Li7YZr2N6 (P-31m) was studied in r2SCAN, where its V/N equals 10.0 Å³ per atom.
Cu2SiTe3 (I-4m2) was studied in r2SCAN, where its V/N equals 26.3 Å³ per atom.
Within r2SCAN, Mn3Pd6Bi (C2/m) is found to have a V/N of 15.9 Å³ per atom.
Ti6Ru2C5 (R-3m) was studied in r2SCAN, where its V/N equals 11.2 Å³ per atom.
HoCuZn2O4 (P-3m1) was studied in r2SCAN, where its V/N equals 13.3 Å³ per atom.
Tl2Sc6Sb3Te6 (R-3) was studied in r2SCAN, where its V/N equals 30.8 Å³ per atom.
Cs2Au (P4_2/mnm) was studied in r2SCAN, where its V/N equals 65.7 Å³ per atom.
KAc2GaSe5 (I4/mcm) was studied in HSE06, where its V/N equals 29.7 Å³ per atom.
Experimentally, CuO (C2/c) has a volume of 10.11 Å³/atom (diffraction). monoclinic CuO was studied in r2SCAN+U+rVV10, where its V/N equals 10.2 Å³ per atom.
CsBeAlTe3 (C2/c) was studied in r2SCAN+rVV10, where its V/N equals 33.1 Å³ per atom.
Ba24AuZr5O34(O2) (P1) was studied in r2SCAN0, where its V/N equals 18.3 Å³ per atom.
Cs3InO3 (P-1) was studied in HSE06, where its V/N equals 25.8 Å³ per atom.
Fe2Pt (C2/m) was studied in r2SCAN, where its V/N equals 13.4 Å³ per atom.
Tl2GeO3 (Cmc2_1) was studied in r2SCAN, where its V/N equals 18.8 Å³ per atom.
Ti2Ge2F15 (P3) was studied in r2SCAN+U+rVV10, where its V/N equals 17.9 Å³ per atom.
Within r2SCAN, ScSiTe (P4/nmm) is found to have a V/N of 21.5 Å³ per atom.